First-principles data

Task: estimate the PBEsol result for zincblende GaAs (at 3 GPa) (remark: doubtful).
Answer: average volume per atom 22.2 Å3/atom
Measurements on GaAs (F-43m) at ambient pressure find a volume of 22.59 Å³/atom (diffraction).

Q: What does SevenNet-0 (machine-learned potential) give for CuSeO4 [Cmcm] (-1.5% uniaxial strain along [100])?
A: The average volume per atom is 12.6 Å3/atom.

Q: What does r2SCAN+rVV10 give for ordered SnS0.5Se0.5 [Pmm2, no. 25] (-0.5% uniaxial strain along [010])?
A: The average volume per atom is 25.7 Å3/atom.

Q: What does SevenNet-l3i5 (machine-learned potential) give for Ga2GeSiO7 [Cm, no. 8]?
A: The average volume per atom is 11.4 Å3/atom.

Q: What does MACE-MPA-0 (machine-learned potential) give for CrNaK3Cl6 [R-3m, no. 166] (at 4 GPa)?
A: The average volume per atom is 24.8 Å3/atom.

Task: estimate the PBEsol result for NbCoO2S2 [Pm, no. 6] (at 8 GPa).
Answer: average volume per atom 12.5 Å3/atom

Task: estimate the PBEsol result for delta-YH2.
Answer: average volume per atom 11.4 Å3/atom
In experiments on YH2 (Fm-3m), the volume is 12.02 Å³/atom (diffraction).

Q: What does r²SCAN give for zinc-blende SiGe [F-43m]?
A: The average volume per atom is 21.3 Å3/atom.

Q: What does PBEsol give for ordered MgS0.8Te0.2 [R-3m, no. 166]?
A: The average volume per atom is 18.9 Å3/atom.

Task: estimate the MACE-MPA-0 (machine-learned potential) result for Ge3Si2C [P3m1, no. 156] (-0.5% biaxial strain in the (0001) plane).
Answer: average volume per atom 18.3 Å3/atom

Q: What does PBE+U give for NaMn4O8 [C2/m]?
A: The average volume per atom is 13.4 Å3/atom.

Task: estimate the r²SCAN result for B2 ZnTi [Pm-3m].
Answer: average volume per atom 15.2 Å3/atom

Q: What does PBE give for ScAlN2 [P4/mmm]?
A: The average volume per atom is 10.2 Å3/atom.

Task: estimate the PBE result for GaLiF4 [R-3m, no. 166].
Answer: average volume per atom 10.5 Å3/atom

Q: What does PBE give for SnHgMn2 [Pmmm, no. 47] (remark: not the ground state)?
A: The average volume per atom is 18.1 Å3/atom.

Q: What does MACE-MPA-0 (machine-learned potential) give for AlScLa2O6 [P4/mmm, no. 123]?
A: The average volume per atom is 12.3 Å3/atom.

Q: What does PBEsol give for stannite Cu2MnSnS4 [I-42m] (+1% biaxial strain in the (110) plane)?
A: The average volume per atom is 19.8 Å3/atom.

Q: What does LDA give for wurtzite CdS [P63mc]?
A: The average volume per atom is 24.4 Å3/atom.
As measured, it has a volume of 25.12 Å³/atom (diffraction).

Task: estimate the PET-OMAD-S (machine-learned potential) result for SnMo2HfS8 [C2/m, no. 12].
Answer: average volume per atom 20.4 Å3/atom

Task: estimate the PBEsol result for Al3Zr3C5 [P63/mmc, no. 194] (+1% biaxial strain in the (0001) plane).
Answer: average volume per atom 12.2 Å3/atom

Task: estimate the TPSS result for PbSnSe2 [P4/mmm].
Answer: average volume per atom 28.7 Å3/atom

Q: What does WC give for PbSiS3 [R3c, no. 161] (-2% uniaxial strain along [0001])?
A: The average volume per atom is 26.3 Å3/atom.

Q: What does vdW-DF-cx give for L12 PtFe3 [Pm-3m, no. 221]?
A: The average volume per atom is 12.4 Å3/atom.
Experimentally, it has a volume of 12.97 Å³/atom (diffraction).

Task: estimate the Tersoff (force field) result for ordered Ge0.75Si0.25 [P3m1, no. 156].
Answer: average volume per atom 21.9 Å3/atom